| Formula | Symmetry | Case | Functional | Remark | Result | lab value |
|---|---|---|---|---|---|---|
| YTaO<sub>4</sub> | No. 115 | - | SevenNet-l3i5 (machine-learned potential) | - | volume 11.6 Å³ per atom | YTaO4 (P2/c): volume = 12.21 Å³/atom (diffraction) |
| ZnGeN<sub>2</sub> | No. 156 | +2.4% uniaxial strain along [11-20] | PBE | - | energy relative to the unstrained cell 3.626 meV/atom; uniaxial stress, positive in tension 4.423 GPa | - |
| V<sub>6</sub>PN<sub>2</sub> | No. 149 | - | MS2 | doubtful: the average over energy may be far from the value at the Fermi level itself, and can even change the other way | density of states within about 0.4 eV of the Fermi level 0.642 states/eV per atom | - |
| Rb<sub>2</sub>PbO<sub>3</sub> | No. 36 | -1% biaxial strain in the (001) plane | PET-MAD-S 1.6 (machine-learned potential) | - | energy relative to the unstrained cell 1.169 meV/atom; mean in-plane stress, positive in tension -0.954 GPa | - |
| SiSn | No. 166 | - | SevenNet-0 (machine-learned potential) | - | volume 27.6 Å³ per atom | - |
| SnWO<sub>5</sub> | No. 6 | +0.75% biaxial strain in the (010) plane | PBE | - | volume 14.2 Å³ per atom | - |
| Sr<sub>2</sub>BiNbO<sub>6</sub> | No. 123 | - | MACE-MPA-0 (machine-learned potential) | - | lowest optical phonon at the zone centre (negative if imaginary) -175.0 cm⁻¹ | - |
| TiSi | No. 216 | - | LDA | - | energy relative to the Pnma structure 1560 meV/atom | - |
| Ni<sub>3</sub>Cu<sub>5</sub> | No. 10 | +0.75% biaxial strain in the (010) plane | revPBE | - | volume 11.9 Å³ per atom | - |
| Cd<sub>5</sub>ZnS<sub>3</sub>Se<sub>3</sub> | No. 156 | +1% biaxial strain in the (0001) plane, other dimensions held | HSE06@PBE | - | computed smallest direct gap 1.473 eV | - |
| ZrGa<sub>2</sub> | No. 70 | - | PBE | - | density 6.806 g/cm³; mean distance to the nearest neighbour 2.654 Å; lattice constant a 5.649 Å; lattice constant b 8.200 Å; lattice constant c 9.721 Å; mean distance from the Ga site to its 10 nearest neighbours 2.956 Å | - |
| C49 TiSi<sub>2</sub> | No. 63 | +0.75% uniaxial strain along [010] | PBEsol | - | lattice constant a 3.512 Å; lattice constant b 13.45 Å; lattice constant c 3.553 Å; density 4.118 g/cm³; mean distance to the nearest neighbour 2.485 Å; shortest distance from Si to its first shell of neighbours 2.393 Å | TiSi2 (Cmcm): a = 3.55, b = 13.49, c = 3.55 Å (film, X-ray diffraction, on the paper's own axes); unstrained TiSi2 (C49, Cmcm): density = 3.9 g/cm³ |
| Al<sub>3</sub>B<sub>3</sub>N<sub>4</sub>Sb<sub>2</sub> | No. 156 | - | PBE+D3(BJ) | doubtful | density of states within about 0.4 eV of the Fermi level 0.169 states/eV per atom | - |
| RuTiS<sub>4</sub> | No. 65 | at 2.5 GPa | MACE-MPA-0 (machine-learned potential) | - | volume 18.2 Å³ per atom | - |
| orthorhombic perovskite NaTaO<sub>3</sub> | No. 62 | +1% uniaxial strain along [001] | HSE06@PBE | - | computed smallest direct gap 4.356 eV | unstrained NaTaO3 (perovskite, Pnma): band gap = 3.96 eV |
| rock-salt AgCl | Fm-3m | at 4 GPa | r²SCAN+D3(BJ) | - | volume 19.6 Å³ per atom | AgCl (Fm-3m) at ambient pressure: volume = 21.33 Å³/atom (diffraction) |